Simulation summary

compound & symmetry & system & theory & calculated widest band gap in the vicinity of the Fermi level [eV] & calculated occupied-unoccupied gap [eV] & measured \\
\hline
Zr3WN6 & Cmc21 & neutral argon in an interstitial position, supercell of 40 atoms & DD-RSH-CAM+SOC & 2.255 & 2.255 & - \\
PbHfO3 (lead hafnate) & P21/m & - & HISS & 3.725 & 3.725 & PbHfO3 (perovskite, Pbam): band gap 3.4 eV (optical measurement) \\
GaAlSb2 & P-4m2 & neutral Sb-on-Ga antisite (site 2 of 2), 48-atom cell & hybrid DFT (HSE06) & 0.244 & 0.000 & - \\
MgZn6Se7 & R3m & neutral selenium vacancy (site 6 of 7), supercell of 42 atoms & DFT-PBEsol & 1.391 & 1.391 & - \\